DFT results

orthorhombic SZO (Pnma), biaxially strained by +0.75% in the (001) plane / PBEsol / volume: 13.8 Å³/atom [measured: unstrained SrZrO3 (Pnma): volume 13.79 Å³/atom (diffraction)]
HfPtSe4 (C2/m), biaxially strained by +2% in the (100) plane / LDA / volume: 22.3 Å³/atom
Lu2Ni3Si5 (Ibam) / PBE / volume: 14.7 Å³/atom
MgZn4S4Se (R3m) / PBEsol / volume: 20.5 Å³/atom
V4C3N (Pm-3m) / PBEsol / volume: 8.7 Å³/atom
NiAs-type BaO (P63/mmc) / rigid-ion Morse (force field) / volume: 20.9 Å³/atom
TiWAl6 (C2/m) / PBEsol / volume: 15.1 Å³/atom
cubic indium(III) phosphide (F-43m), biaxially strained by -1.5% in the (001) plane / PBEsol / volume: 24.9 Å³/atom [measured: unstrained InP (F-43m): volume 25.27 Å³/atom (diffraction)]
MoSeTe (P-6m2), biaxially strained by -1.5% in the (0001) plane / rVV10 / volume: 23.3 Å³/atom
CaB2SnO6 (R-3), at 4 GPa / PBE / volume: 11.0 Å³/atom [measured: CaB2SnO6 (R-3) at ambient pressure: volume 10.96 Å³/atom (diffraction)]
Fe2Pt3Ni3 (Pmmm) / PBEsol / volume: 12.6 Å³/atom
cubic BZO / LDA / volume: 14.3 Å³/atom [measured: volume 14.73 Å³/atom (diffraction)]